- Rb2WCl6 in Fm-3m, on the lattice of Cs2WCl6: SevenNet-l3i5 (machine-learned potential) bulk modulus 6 GPa
- Hg2Cd5SeTe6 in Imm2: PET-OMAD-S+D3(BJ) (machine-learned potential) bulk modulus 46 GPa
- titanium dioxide (TiO2) in P3_121: PBE bulk modulus 69 GPa; vs observed: TiO2 (phase not stated): bulk modulus 203 GPa (isothermal, Birch-Murnaghan fit with K' fixed at 4.0, static compression X-ray diffraction)
- zinc telluride (ZnTe) in P6_422: PET-MAD-S 1.6 (machine-learned potential) bulk modulus 54 GPa; vs observed: ZnTe (zincblende, F-43m): bulk modulus 51 GPa
- NbPdSi2 in Pmma: PET-OMat-S (machine-learned potential) bulk modulus 134 GPa
- BaCaZr2O6 in Fm-3m: MACE-MPA-0 (machine-learned potential) bulk modulus 156 GPa
- Zr2InBiTe2 in P-4m2: MACE-MPA-0 (machine-learned potential) bulk modulus 84 GPa
- FePd3 in Pm-3m, on the lattice of Ni3Fe: MACE-MPA-0 (machine-learned potential) bulk modulus 609 GPa; vs observed: FePd3 (atomically ordered cubic (Cu3Au type), Pm-3m): bulk modulus 183 GPa (high-pressure powder neutron diffraction)
- MoWSiN in Pmm2: PET-MAD-S 1.6 (machine-learned potential) bulk modulus 250 GPa
- LiAlTe2 in R-3m: SevenNet-l3i5 (machine-learned potential) bulk modulus 36 GPa
- CaMgGe in F-43m: LDA bulk modulus 48 GPa
- SnCo2Li in Fm-3m: PBEsol bulk modulus 143 GPa
- Ti2MoPtSi4 in Pm: PET-MAD-S 1.6 (machine-learned potential) bulk modulus 154 GPa
- ReSTe in R3m: optB88-vdW bulk modulus 51 GPa
- LiPtIn2 in Fm-3m: PET-OMat-S (machine-learned potential) bulk modulus 84 GPa
- AgLiF2 in R-3m: SevenNet-0 (machine-learned potential) bulk modulus 46 GPa
- Pb2MnLa in I4/mmm: PET-OMat-S (machine-learned potential) (remark: not the ground state) bulk modulus 47 GPa
- ordered GaP0.5As0.5 in P-4m2: GFN1-xTB (tight binding) bulk modulus 63 GPa
- NiPd2RuGe4 in Pm: MACE-MPA-0 (machine-learned potential) bulk modulus 123 GPa
- In2BiSbTe4 in C2/m: PBEsol bulk modulus 40 GPa
- In3PAs2 in P3m1: PBE bulk modulus 52 GPa
- Mg3SeTe2 in I-4m2: LDA bulk modulus 42 GPa
- Rh in Fm-3m: SevenNet-0 (machine-learned potential) bulk modulus 253 GPa; vs observed: bulk modulus 276 GPa (fcc)
- Rb2PtH6 in Fm-3m, on the lattice of Cs2PtH6: MACE-MPA-0 (machine-learned potential) bulk modulus 9 GPa
- ordered Zn0.25Hg0.75Se in P-43m: PBEsol bulk modulus 54 GPa
- Pt3NiGeSi3 in Pm: MACE-MPA-0 (machine-learned potential) bulk modulus 166 GPa
- CuPt7 in Fm-3m: GFN1-xTB (tight binding) bulk modulus 174 GPa
- cubic perovskite PTO, started as Pmmm: PBE+U bulk modulus 170 GPa; vs observed: PbTiO3 (tetragonal perovskite, P4mm): bulk modulus 85.7 GPa (X-ray diffraction)
- silica (SiO2) in I4/mcm: PBE+D3(BJ) bulk modulus 48 GPa; vs observed: SiO2 (amorphous, fused silica): bulk modulus 37 GPa (approximate value)
- zinc oxide (ZnO) in Fm-3m, on the lattice of NiO: optB88-vdW bulk modulus 287 GPa; vs observed: unstrained ZnO (P63mc): bulk modulus 143.6 GPa (ultrasonics)
- PbY3C in Pm-3m: PET-MAD-S 1.6 (machine-learned potential) bulk modulus 81 GPa
- Pd in Fm-3m: PBEsol bulk modulus 205 GPa; vs observed: bulk modulus 193 GPa (fcc, 298 K, from elastic constants)